{"formula": "CdZnGe2O6", "sg": "R3", "case": "on the lattice of CdZnSn2O6", "xc": "PBEsol", "theoretical band gap [eV]": 0.70}
{"formula": "K3SI", "sg": "R3", "xc": "HSE06@PBE", "theoretical band gap [eV]": 2.71}
{"formula": "In2PAs", "sg": "Pmn2_1", "case": "+0.75% shear strain between [010] and [001]", "xc": "GLLB-SC", "theoretical band gap [eV]": 0.60}
{"formula": "Sc2Sb2SeS3Te2", "case": "sheet", "xc": "HSE06", "theoretical band gap [eV]": 1.91}
{"formula": "In3PAsBi", "sg": "Pm", "case": "+1.6% biaxial strain in the (001) plane, other dimensions held", "xc": "r2SCAN", "theoretical band gap [eV]": 0.00}
{"formula": "zinc-blende ScN", "sg": "F-43m", "xc": "HSE06", "theoretical band gap [eV]": 3.63, "experiment": "ScN (Fm-3m): band gap = 0.9 eV"}
{"formula": "WSSe", "sg": "R3m", "xc": "HSE06@PBE", "theoretical band gap [eV]": 1.24, "experiment": "WSSe (R3m): optical gap = 1.84 eV (film, 1 layer, photoluminescence band centre)"}
{"formula": "NbOBrI", "case": "sheet, +1.5% biaxial strain in its plane", "xc": "PBE", "theoretical band gap [eV]": 1.07}